First-principles data

MACE-MPA-0+D3(BJ) (machine-learned potential) predicts that CdHg4Te5 (space group I-4m2) has an average volume per atom of 35.3 Å³ per atom. PET-OMat-S (machine-learned potential) predicts that orthorhombic GeNi2 (biaxially strained by -3% in the (100) plane) has an E(ε) − E(0) of 13.96 meV per atom and a mean biaxial stress (tension positive) of -5.166 GPa. DFT (PBEsol) gives Ag2PbAsI (space group P3m1) a lattice parameter a of 4.418 angstrom, a cell length c of 7.907 angstrom, a density ρ of 7.762 g/cm3, a mean NN distance of 2.717 angstrom, a smallest first-neighbour distance of iodine of 2.942 angstrom and a maximum distance from I to its first-shell neighbors of 3.580 angstrom. HSE03 gives an atomically thin sheet of GeSSe (same cell size and shape as SnSSe) a calculated min. direct gap of 1.290 eV. DFT (PBE) predicts that BaO9Sn3Sr2 (space group P4/mmm) has a calculated band gap Eg of 0.93 eV. DFT-LDA predicts that CHf2N4Ti3 (space group C2/m) has a smallest first-neighbour distance of nitrogen of 2.110 angstrom and a maximum distance from N to its first-shell neighbors of 2.212 angstrom. DFT (PBEsol) predicts that O8Si3Sn (space group Immm) has a lowest zone-center optical phonon frequency (negative if imaginary) of 120.4 cm-1, an average high-frequency dielectric constant of 3.732 and a directionally averaged long-wavelength refractive index of 1.932. PET-OMAD-S (machine-learned potential) gives InS2Tl-II an average volume per atom of 23.4 Å³ per atom. When InS2Tl (R-3m) is measured, the volume is 23.39 Å³/atom (diffraction). DFT (PBEsol) gives MgO2Zn (space group P3m1) a transverse sound velocity vt of the polycrystalline aggregate of 3.183 km/s and a θD^el of 467.4 K. DFT (PBEsol) predicts that AgB2C2In (space group P-3m1) (same cell size and shape as LiAgB2C2) has a mean NN distance of 1.906 angstrom and an average nearest-neighbor distance at the 12-coordinate In site of 2.619 angstrom. vdW-DF-C09 gives TaNbV2O10 (space group Pm) a calculated min. direct gap of 1.434 eV. DFT-LDA gives anatase-type O2Sn a formation energy of -1.97 eV atom⁻¹. As measured, O2Sn (tetragonal, P42/mnm) has a formation enthalpy of -581 kJ/mol (293 K).